When NiPd (space group P4mm) is calculated with MACE-MPA-0 (machine-learned potential), the Hill-averaged shear modulus GH is 68.89 GPa, the VRH-averaged elastic modulus E is 182.9 GPa, the highest zone-center phonon frequency of the computed cell is 239.8 1/cm, the energy relative to the P4/mmm ordering with 22% unlike pairs is -2.295 meV/atom, the VRH Poisson's ratio is 0.328 and the isotropic aggregate VP is 5.099 km s⁻¹.
We ran PET-OMat-S (machine-learned potential) on TaHfSi3Ge (space group Cm) and found that its Hill-averaged shear modulus GH is 66.45 GPa, its VRH-averaged elastic modulus E is 171.5 GPa, its VRH Poisson's ratio is 0.290, its isotropic aggregate VP is 5.038 km s⁻¹, its transverse wave speed cT in a polycrystalline solid is 2.739 km s⁻¹ and its θD from elastic constants is 360.0 K.
When Ni3PtPd3Fe (space group P-4m2) is calculated with PET-OMat-S (machine-learned potential), the Hill-averaged shear modulus GH is 66.55 GPa, the VRH-averaged elastic modulus E is 177.6 GPa, the second-order elastic constant C11 is 232.4 GPa, the second-order elastic constant C12 is 159.8 GPa, the second-order elastic constant C13 is 147.0 GPa and the second-order elastic constant C33 is 234.2 GPa.
We ran optB88-vdW on t-hafnia and found that its Hill-averaged shear modulus GH is 40.98 GPa, its VRH-averaged elastic modulus E is 114.5 GPa, its second-order elastic constant C11 is 366.4 GPa, its second-order elastic constant C12 is 232.3 GPa and its second-order elastic constant C13 is 61.69 GPa. Experiment gives HfO2 (P21/c) a shear modulus of 109.2 GPa (powder, sonic resonance at room temperature). Experiment gives HfO2 (monoclinic, P21/c) a Young's modulus of 240 GPa (298 K).